Calculations on GeSi₄Sn (Imm2) (-1.5% biaxial strain in the (001) plane) with PBEsol yield a volume of 22 Å³ per atom.
With PBEsol, we obtain for indium gallium aluminum antimonide (In₂GaAlSb₄) (I-4) a volume of 31 Å³ per atom.
With vdW-DF, we obtain for Cs-I a volume of 86 Å³ per atom. In experiments on it, the volume is 110.45 Å³/atom (5 K, diffraction).
Calculations on lithium tantalum niobium oxide (Li₂TaNbO₆) (C2/c) with MACE-MPA-0 (machine-learned potential) yield a volume of 13 Å³ per atom.
Calculations on α-LiFeO2-type InLiO₂ (at 5 GPa) with PET-MAD-S 1.6 (machine-learned potential) yield a volume of 10 Å³ per atom.
Calculations on S (P3121) with PBE+D3(BJ) yield a volume of 23 Å³ per atom. Experimentally, S (Fddd) has a volume of 26.15 Å³/atom (293 K, diffraction).
With PW91, we obtain for Bi₂GeTe₄ (I-4m2) a volume of 34 Å³ per atom. In the lab, Bi2GeTe4 (R-3m) shows a volume of 29.61 Å³/atom (diffraction).
Calculations on 2H-Ag (started as hcp) with SevenNet-0 (machine-learned potential) yield a volume of 18 Å³ per atom. In experiments on it, the volume is 17.81 Å³/atom (diffraction).
With PBE+U, we obtain for intermetallic Gd₃RuRh₄ (Cmcm) a volume of 19 Å³ per atom.
Calculations on MgZnO2 (Pm) with PBE+D3(BJ) yield a volume of 12 Å³ per atom.
With PET-MAD-S 1.6 (machine-learned potential), we obtain for C₄Ge₃Si₇ (R3m) (-2.25% biaxial strain in the (0001) plane) a volume of 14 Å³ per atom.
With PBEsol, we obtain for magnesium zinc oxide (MgZn₇O₈) (Cm) a volume of 12 Å³ per atom.
Calculations on TiMoN2 (P-6) (-0.5% uniaxial strain along [1-100]) with PET-OMat-S (machine-learned potential) yield a volume of 11 Å³ per atom.
With MACE-MPA-0 (machine-learned potential), we obtain for lead tin titanium oxide (Pb₂SnTiO₆) (R3m) a volume of 14 Å³ per atom.
With PET-MAD-S 1.6 (machine-learned potential), we obtain for ScInAlN3 (P3m1) a volume of 11 Å³ per atom.
Calculations on hafnium zirconium nitride (HfZrN₂) (P-6m2) (P-6m2 order with 17% unlike pairs) with AM05 yield a volume of 12 Å³ per atom.
Calculations on tetragonal Al₃Zr with optB86b-vdW yield a volume of 17 Å³ per atom. In the lab, it shows a volume of 17.26 Å³/atom (diffraction).
With PBE, we obtain for CSi₅ (Cmc2₁) a volume of 18 Å³ per atom.
With Stillinger-Weber (force field), we obtain for Cd₂Hg₃S₃Se₂ (R3m) a volume of 26 Å³ per atom.
With SevenNet-0 (machine-learned potential), we obtain for hafnium titanium vanadium oxide (Hf₂TiVO₈) (Cm) (+1% biaxial strain in the (100) plane) a volume of 14 Å³ per atom.
With PBEsol, we obtain for GeSiSn₂ (Pmm2) (+3% biaxial strain in the (001) plane) a volume of 28 Å³ per atom.
Calculations on delta-MoN (P63mc) (-0.5% biaxial strain in the (0001) plane) with MACE-MPA-0 (machine-learned potential) (remark: doubtful) yield a volume of 10 Å³ per atom. Experiment gives unstrained MoN (P63mc) a volume of 10.01 Å³/atom (diffraction).
Calculations on sodium chromium oxide (NaCrO₂) (C2/m) with MACE-MPA-0 (machine-learned potential) yield a volume of 11 Å³ per atom.
Calculations on vanadium tantalum carbide (VTaC₂) (P4/mmm) with PBE yield a volume of 10 Å³ per atom.